Simulation summary

monoclinic molybdenum sesquisulfide (Mo₂S₃) (P2₁/m, #11)
functional: DFT-PBEsol
volume per atom: 16 A^3/atom
experimental value: volume = 16.48 Å³/atom (diffraction)

hexagonal Ag₂PdSn(112̄0) surface (P6̄m2, #187), film thickness 7.5 Å
functional: HLE17
electron work function: 4.9 eV